Calculations on trigonal Ba4Ca5P6 [No. 157] with HSE06 hybrid DFT yield a calculated band gap Eg of 2.08 eV. With spin-polarised G₀W₀@HSE06 (with PBEsol+U's spin-orbit coupling added), we obtain for orthorhombic Fe2CrO4 [No. 74] (start: HSE06) a SOC-corrected G₀W₀ bandgap (HSE06 starting point) of 1.90 eV, a conduction-band-edge exchange splitting ΔEex (G₀W₀/HSE06 + SOC) of 1.77 eV and an energy of the lowest unoccupied d state above the CBM (G0W0 on HSE06, with SOC) of 0.00 eV. With r2SCAN meta-GGA, we obtain for rhombohedral Cs3Au3Sb2 [No. 166] a static εr of 14.4. With r2SCAN+U, we obtain for tetragonal CsK2CrO4 [No. 121] a density of 3.44 g/cc. Calculations on orthorhombic VO(OH) [No. 31] with r2SCAN meta-GGA yield a maximum local magnetic moment of 1.54 Bohr magnetons, a μ_0M_s of 0.71 T, a modulus of the electron spin polarization P(EF) of 100 % and an energy by which FM order is favored over the best competing order of 19 meV per magnetic atom. With r2SCAN+U+rVV10, we obtain for triclinic MnV2O3(OH)3 [No. 1] (remark: the magnetic order is undecided) a maximum local magnetic moment of 4.13 Bohr magnetons, a μ_0M_s of 0.82 T and an energy by which FM order is favored over the best competing order of 1 meV per magnetic atom. Calculations on monoclinic BaLu2Te4 [No. 12] with r2SCAN+rVV10 yield a volume per atom of 37.2 Å³ per atom. In experiments on BaLu2Te4 (Pnma), the volume is 33.78 Å³/atom (293 K, diffraction). With DFT (PBE), we obtain for orthorhombic Cs2CrTe2 [No. 72] a volume per atom of 44.9 Å³ per atom.